* HgZn$_{2}$S$_{3}$ [P3m1, trigonal], substitutional selenium impurity at the sulfur site (site 5 of 6), 1-in-18 replacement: r2SCAN unit-cell parameter a 3.916 angstrom, cell length c 19.66 angstrom, average distance from the dopant site to its 4 nearest neighbors 2.571 angstrom, ΔV/V (per-atom volumes) 0.718 %
* PtNi4 [C2/m]: PBE unit-cell parameter a 4.524 angstrom, b lattice parameter 2.613 angstrom, cell length c 10.40 angstrom, crystallographic density D$_{x}$ 11.73 g/cc, nearest-neighbor distance averaged over all atoms 2.499 angstrom, average distance between Pt and its 12 nearest neighbours 2.642 angstrom
* CoPdGe [P4/nmm, tetragonal]: PBEsol unit-cell parameter a 3.571 angstrom, cell length c 6.252 angstrom, crystallographic density D$_{x}$ 9.914 g/cc, nearest-neighbor distance averaged over all atoms 2.380 angstrom, minimum nearest-neighbour distance 2.339 angstrom
* LaTaO$_{4}$ [I$\bar{4}$m2, tetragonal]: PBEsol unit-cell parameter a 4.017 angstrom, cell length c 11.90 angstrom, crystallographic density D$_{x}$ 6.638 g/cc, nearest-neighbor distance averaged over all atoms 2.033 angstrom, average distance between La and its 6 nearest neighbours 2.413 angstrom
* HfVO$_{4}$ [Cmmm, orthorhombic]: PBEsol unit-cell parameter a 6.514 angstrom, b lattice parameter 6.580 angstrom, cell length c 3.079 angstrom
* YN [P6$_{3}$/mmc, hexagonal], substitutional carbon impurity at the nitrogen site, 1-in-24 replacement: r2SCAN unit-cell parameter a 4.033 angstrom, cell length c 4.897 angstrom, average distance from the dopant site to its 5 nearest neighbors 2.432 angstrom, ΔV/V (per-atom volumes) 0.549 %
* WGe2 [I4/mmm]: PBE unit-cell parameter a 3.342 angstrom, cell length c 8.288 angstrom, crystallographic density D$_{x}$ 11.81 g/cc, nearest-neighbor distance averaged over all atoms 2.702 angstrom, minimum nearest-neighbour distance 2.694 angstrom; vs measured: a = 3.32, c = 8.192 Å (β, MoSi2 type, synthesised at high pressure), density 12.1 g/cm³ (MoSi2 type, X-ray density, Ge-rich limit of homogeneity range, X-ray powder diffraction)
* Mo, tungsten substitutional, 1-in-32 replacement: PBE unit-cell parameter a 3.160 angstrom, average distance from the dopant site to its 8 nearest neighbors 2.740 angstrom, ΔV/V (per-atom volumes) 0.074 %
* InAlZnO4 [R3m], Ge substituting for Al, 1 in 4: PBE unit-cell parameter a 3.328 angstrom, cell length c 26.05 angstrom, average distance from the dopant site to its 5 nearest neighbors 1.922 angstrom, ΔV/V (per-atom volumes) 2.415 %
* eta-AuSn4 [Ccce]: PBE unit-cell parameter a 6.670 angstrom, b lattice parameter 11.96 angstrom, cell length c 6.553 angstrom; vs measured: a = 6.547, b = 11.757, c = 6.496 Å (X-ray diffraction, on the paper's own axes)
* MgCdZnO$_{3}$ [Cm, monoclinic], substitutional silver impurity at the cadmium site (site 1 of 2), with 25% silver: r2SCAN unit-cell parameter a 12.29 angstrom, b lattice parameter 3.311 angstrom, cell length c 8.049 angstrom, average distance from the dopant site to its 4 nearest neighbors 2.192 angstrom, ΔV/V (per-atom volumes) -1.097 %
* In$_{4}$AlSb$_{5}$ [Cm, monoclinic], substitutional germanium impurity at the indium site (site 1 of 4), 1-in-12 replacement: r2SCAN unit-cell parameter a 15.14 angstrom, b lattice parameter 4.587 angstrom, cell length c 11.20 angstrom, average distance from the dopant site to its 4 nearest neighbors 2.731 angstrom, ΔV/V (per-atom volumes) -0.053 %
* ZrTa$_{5}$C$_{6}$ [P$\bar{3}$m1, trigonal], substitutional boron impurity at the carbon site (site 3 of 3), with 16.7% boron: PBEsol unit-cell parameter a 3.180 angstrom, cell length c 15.59 angstrom, average distance from the dopant site to its 6 nearest neighbors 2.265 angstrom, ΔV/V (per-atom volumes) 1.383 %
* Sn$_{4}$SSe$_{7}$ [P3m1, trigonal], substitutional tellurium impurity at the selenium site (site 5 of 7), 1-in-21 replacement: PBE+D3(BJ) unit-cell parameter a 3.831 angstrom, cell length c 23.96 angstrom, average distance from the dopant site to its 3 nearest neighbors 2.901 angstrom, ΔV/V (per-atom volumes) 0.875 %
* SnSiO$_{4}$ [C222$_{1}$, orthorhombic]: PBE unit-cell parameter a 7.419 angstrom, b lattice parameter 7.435 angstrom, cell length c 7.568 angstrom, crystallographic density D$_{x}$ 3.354 g/cc, nearest-neighbor distance averaged over all atoms 1.700 angstrom, average distance between Sn and its 4 nearest neighbours 1.952 angstrom
* WTaSeTe$_{3}$ [P3m1, trigonal], substitutional indium impurity at the tungsten site, 1-in-4 replacement: rev-vdW-DF2 unit-cell parameter a 3.628 angstrom, cell length c 13.59 angstrom, average distance from the dopant site to its 6 nearest neighbors 2.860 angstrom, ΔV/V (per-atom volumes) 3.599 %
* NbVGa$_{6}$ [C2/m, monoclinic]: PBEsol unit-cell parameter a 9.356 angstrom, b lattice parameter 3.741 angstrom, cell length c 7.479 angstrom
* Li$_{2}$ZnCl$_{4}$ [I4$_{1}$/amd, tetragonal], substitutional selenium impurity at the chlorine site, 1-in-16 replacement: PBEsol unit-cell parameter a 7.251 angstrom, cell length c 10.33 angstrom, average distance from the dopant site to its 4 nearest neighbors 2.595 angstrom, ΔV/V (per-atom volumes) 1.301 %
* Hf$_{3}$Ge$_{3}$N$_{8}$ [R3, rhombohedral], substitutional carbon impurity at the nitrogen site (next to 3 Ge), 1-in-16 replacement: PBE unit-cell parameter a 10.25 angstrom, cell length c 6.364 angstrom, average distance from the dopant site to its 3 nearest neighbors 2.041 angstrom, ΔV/V (per-atom volumes) 1.181 %
* ZrFePdSi2 [I-4m2]: PBE unit-cell parameter a 3.860 angstrom, cell length c 9.967 angstrom, crystallographic density D$_{x}$ 6.927 g/cc, nearest-neighbor distance averaged over all atoms 2.461 angstrom, minimum nearest-neighbour distance 2.326 angstrom
* CuRh2Se4 [I41/amd], I substituting for Se, 1 in 16: r2SCAN unit-cell parameter a 7.331 angstrom, cell length c 10.38 angstrom, average distance from the dopant site to its 4 nearest neighbors 2.662 angstrom, ΔV/V (per-atom volumes) 2.003 %
* TiSi, (001)-oriented film, thickness ≈ 10 Å: PBEsol unit-cell parameter a 3.625 angstrom, b lattice parameter 6.461 angstrom, nearest-neighbor distance averaged over all atoms 2.450 angstrom, thickness between the outermost atoms 9.107 angstrom
* GaAlP$_{2}$ [Cm, monoclinic]: PBE unit-cell parameter a 14.44 angstrom, b lattice parameter 3.885 angstrom, cell length c 6.724 angstrom, cell angle beta (conventional cell) 117.7 degrees
* HfTiO4 [Pmn21]: PBE unit-cell parameter a 3.919 angstrom, b lattice parameter 6.249 angstrom, cell length c 9.309 angstrom
* Tm$_{2}$CdS$_{4}$ [Fd$\bar{3}$m, cubic]: LDA unit-cell parameter a 10.92 angstrom, crystallographic density D$_{x}$ 5.896 g/cc, nearest-neighbor distance averaged over all atoms 2.545 angstrom, average distance between Cd and its 4 nearest neighbours 2.501 angstrom; vs measured: a = 11.1 Å (spinel), density 5.64 g/cm³ (spinel, X-ray density)
* GaN, substitutional oxygen impurity at the nitrogen site, 1-in-18 replacement: PBE unit-cell parameter a 3.231 angstrom, cell length c 5.274 angstrom, average distance from the dopant site to its 4 nearest neighbors 2.054 angstrom, ΔV/V (per-atom volumes) 1.584 %
* Mn$_{2}$AlSb, (100)-oriented film, with a thickness of about 10 Å, orientation given in the ordered crystal's own axes: PBE unit-cell parameter a 4.944 angstrom, b lattice parameter 4.992 angstrom, nearest-neighbor distance averaged over all atoms 2.557 angstrom, thickness between the outermost atoms 8.871 angstrom
* spinel MgRh$_{2}$O$_{4}$ [Fd$\bar{3}$m, cubic]: PBE unit-cell parameter a 8.625 angstrom; vs measured: a = 8.527 Å (spinel)
* Ga$_{4}$Se$_{3}$Te$_{3}$ [Cm, monoclinic]: PBE+D3(BJ) unit-cell parameter a 15.34 angstrom, b lattice parameter 3.831 angstrom, cell length c 8.362 angstrom, crystallographic density D$_{x}$ 6.112 g/cc, nearest-neighbor distance averaged over all atoms 2.629 angstrom, cell angle beta (conventional cell) 96.35 degrees
* MnSe [R$\bar{3}$m, rhombohedral]: PBE unit-cell parameter a 3.820 angstrom, cell length c 9.308 angstrom
* CuTaO$_{3}$ [R$\bar{3}$c, rhombohedral]: PBEsol unit-cell parameter a 5.168 angstrom, cell length c 14.21 angstrom, crystallographic density D$_{x}$ 8.868 g/cc, nearest-neighbor distance averaged over all atoms 1.978 angstrom, minimum nearest-neighbour distance 1.973 angstrom
* B2 NiAl [Pm$\bar{3}$m, cubic], substitutional lead impurity at the aluminum site, 1-in-16 replacement: PBE unit-cell parameter a 2.922 angstrom, average distance from the dopant site to its 8 nearest neighbors 2.635 angstrom, ΔV/V (per-atom volumes) 3.006 %